Computed values

ZnPdP (F-43m) was studied in vdW-DF-cx, where its density of states within about 0.2 eV of the Fermi level equals 0.433 states/eV per atom and its mean Fermi velocity equals 7.184 10⁵ m/s.

CoNiHg2 (P4/mmm) was studied in r2SCAN+rVV10, where its density of states within about 0.4 eV of the Fermi level equals 0.571 states/eV per atom, its spin polarisation near the Fermi level equals -18.50 % and its largest spin moment on one atom equals 1.923 μB.

Within r2SCAN+rVV10, Si5GeP8 (R-3m) is found to have a density of states within about 0.4 eV of the Fermi level of 0.333 states/eV per atom and an energy of mixing from Ge3P4 and Si3P4 in the Fd-3m structure of 14.67 meV/atom.

Within HSE06, V3Zn (P4/mmm) is found to have a lowest optical phonon at the zone centre (negative if imaginary) of 156.9 cm⁻¹.

La3O4Br (P4/mmm) (on the lattice of Ac3O4Br) was studied in HISS, where its computed band gap equals 4.6 eV.

hexagonal Mn3Sn (P63/mmc) was studied in HSEsol, where its density of states within about 0.2 eV of the Fermi level equals 0.487 states/eV per atom, its spin polarisation near the Fermi level equals -58.79 % and its largest spin moment on one atom equals 4.247 μB. When it is measured, the ordered moment is 3 μB (hexagonal, AB-stacked breathing kagome, for Mn, neutron diffraction).

Within mBEEF, CsRbSi2H4 (P1) is found to have a volume of 27 Å³/atom.

Within r2SCAN, Ca2Ga4Se5S3 (P1) is found to have a mean electron effective mass of 0.41 m_e.

Ti2PdZn (I4/mmm) was studied in PBEsol, where its elastic Debye temperature equals 314.3 K.

zinc blende SiGe (at 1.5 GPa) was studied in GFN1-xTB (tight binding), where its computed smallest direct gap equals 1.850 eV.

Bi4S4ICl3 (P3m1) was studied in HSE06+D3(BJ), where its computed band gap equals 2.3 eV.

Within BEEF-vdW, Ti2YS (R3m) is found to have a density of states within about 0.2 eV of the Fermi level of 1.284 states/eV per atom and a mean Fermi velocity of 1.683 10⁵ m/s.